Calculated properties

Calculations on β-Cu$_{2}$P$_{2}$O$_{7}$ with DFT (r2SCAN) yield a single-crystal elastic constant C46 of 25.6 GPa.
Calculations on Al$_{9}$Ir$_{2}$ in P2$_{1}$/c with DFT (r2SCAN) yield a CIE 1976 lightness of 79, an a* of 1, a CIE b* of -3 and a CIELAB chroma of 3.
With DFT (r2SCAN), we obtain for NaIn3F6 in Fm-3m a calculated minimum direct band gap of 3.42 eV.
With r2SCAN+U, we obtain for VNaSi$_{2}$O$_{6}$ in C2/c an antiferromagnetic transition temperature of 12 K, a MFA critical temperature T$_{c}$ of 40 K, a Curie-Weiss temperature θ$_{CW}$ of -34 K, an energy width of the spin-wave spectrum of 11 meV, a fastest spin-wave speed of 3.9 km s⁻¹ and a lowest magnon velocity of 1.5 km s⁻¹. As measured, it has a Néel temperature of 19 K.
With DFT (r2SCAN), we obtain for 121Sb Mössbauer spectroscopy of CsSb$_{4}$F$_{13}$ in I$\bar{4}$ a Sb isomer shift δ (vs. InSb) of -6.48 mm/s, a Mössbauer quadrupole coupling of antimony of 16.39 mm/s, a principal component of the electric field gradient at the antimony site of -37.4 ×10²¹ V/m² and a Sb-site field-gradient asymmetry parameter of 0.13.
With DFT (r2SCAN), we obtain for YbSrF$_{5}$ in C2/c a calculated minimum direct band gap of 1.21 eV and a calculated band gap including spin-orbit coupling of 0.88 eV.
With r2SCAN+rVV10, we obtain for GeSb2Te4 in R3m a B$_{0}$ of 32 GPa.
With DFT (r2SCAN), we obtain for AlPtSr in Pnma a CIE 1976 lightness of 77, an a* of 1, a CIE b* of -3 and a CIELAB chroma of 3.
With r2SCAN+U, we obtain for Cr$_{2}$CuAgO$_{4}$ in P$\bar{6}$m2 a B$_{0}$ of 166 GPa.
Calculations on Li$_{2}$O$_{2}$ in Cmce with DFT (r2SCAN) yield an electron density-of-states effective mass of 3.3 mₑ, a N$_{c}$ at 300 K of 1.5e+20 cm⁻³, a gap to the next-higher conduction band of 0.00 eV, a hole effective mass m$_{h}$* of 2.2 mₑ, a hole DOS effective mass of 2.6 mₑ and a N$_{v}$ at 300 K of 1e+20 cm⁻³.
With hybrid DFT (HSE06), we obtain for Ac3 K3 Pa1 S8 in R-3m a calculated energy band gap of 2.00 eV.
Calculations on Ga$_{2}$Ir$_{2}$FeMnTi$_{2}$ in P$\bar{4}$m2 with DFT (r2SCAN) yield a calculated energy band gap of 0.00 eV.